Computed values

Task: estimate the DFT-LDA result for CaTaIr₂Al in I-4m2 (on the lattice of CaZrIr2Al).
Answer: calculated band gap 0.00 eV

Q: What does HISS give for Ba₈NiPt₃ in R-3m?
A: The calculated band gap is 0.00 eV.

Task: estimate the HSE06 hybrid DFT result for FeAuF₆ in R-3.
Answer: calculated band gap 2.57 eV

Task: estimate the r2SCAN+rVV10 result for CuNiBi₂In₈ in I4/mmm.
Answer: calculated band gap 0.00 eV

Q: What does HSE06 hybrid DFT give for Ti2In in P63/mmc?
A: The calculated band gap is 0.00 eV.

Q: What does HSE12s+SOC give for Ba₃SnS₄ in Pmm2 (at 8 GPa)?
A: The calculated band gap is 1.34 eV.

Q: What does HSE06 hybrid DFT give for CdO in P6₃/mmc?
A: The calculated band gap is 1.09 eV.
When CdO (phase not stated) is measured, the optical gap is 2.1 eV (table mostly from optical gaps).

Task: estimate the M06-SX result for SrO in P6₃/mmc (on the lattice of BaO).
Answer: calculated band gap 3.15 eV
As measured, unstrained SrO (NaCl type, Fm-3m) has a band gap of 6.0 eV (approximate).

Q: What does evGW@r2SCAN give for HfZr₂TiO₈ in P-42m (-1% biaxial strain in the (100) plane)?
A: The calculated band gap is 6.20 eV.

Task: estimate the evGW0@r2SCAN result for Ag₂HgGeTe₃S in Cm.
Answer: calculated band gap 0.71 eV

Task: estimate the r2SCAN0 result for RbKTl2Cl4 in P2/m.
Answer: calculated band gap 5.49 eV

Q: What does HSE06 hybrid DFT give for Li2O in Pnma (-0.8% uniaxial strain along [100])?
A: The calculated band gap is 7.55 eV.
In the lab, unstrained Li2O (Fm-3m) shows a band gap of 8.0 eV.

Task: estimate the HSEsol result for K₂SrMgP₂ in P-4m2 (on the lattice of K2CaMgP2).
Answer: calculated band gap 2.14 eV

Q: What does HSE06 hybrid DFT give for NiS in Fm-3m?
A: The calculated band gap is 0.00 eV.
In the lab, NiS (hexagonal NiAs-type, low-temperature phase, P63/mmc) shows a band gap of 0.15 eV (single crystal, optical reflectivity).

Q: What does r2SCAN meta-GGA give for CoNiMn₂ in P4/mmm?
A: The calculated band gap is 0.00 eV.

Task: estimate the HSE06 hybrid DFT result for Zr₂PdAl₃ in R-3m.
Answer: calculated band gap 0.00 eV

Q: What does DD-RSH-CAM give for Ba₃OSe₂ in P-3m1 (on the lattice of Ba3OS2)?
A: The calculated band gap is 3.09 eV.

Task: estimate the OFR2 result for Ir₆Zn₃ZrAl₂ in Immm (-0.75% biaxial strain in the (100) plane).
Answer: calculated band gap 0.00 eV

Q: What does DFT (PBEsol) give for MnPd₅ in P-62m (+2.25% shear strain between [1-100] and [11-20]) (remark: not the ground state)?
A: The calculated band gap is 0.00 eV.

Task: estimate the HSE06 hybrid DFT result for TiIrZnAl in F-43m (-2% uniaxial strain along [111]).
Answer: calculated band gap 0.70 eV

Q: What does AM05 give for CuAl₇ in P4/mmm (on the lattice of AgAl7)?
A: The calculated band gap is 0.00 eV.

Q: What does HSE06 hybrid DFT give for CsCl-type PdIn (+2.25% uniaxial strain along [111])?
A: The calculated band gap is 0.00 eV.
Measurements on unstrained PdIn (B2, Pm-3m) find a band gap of 0 eV (a metal, no gap).

Task: estimate the HSE06 hybrid DFT result for Hf₃ZrTi₂Au₃Cu₃ in Cmm2 (+2.4% uniaxial strain along [001], other dimensions held).
Answer: calculated band gap 0.00 eV

Task: estimate the HSE06 hybrid DFT result for Rb₄SeTe in R-3m.
Answer: calculated band gap 2.56 eV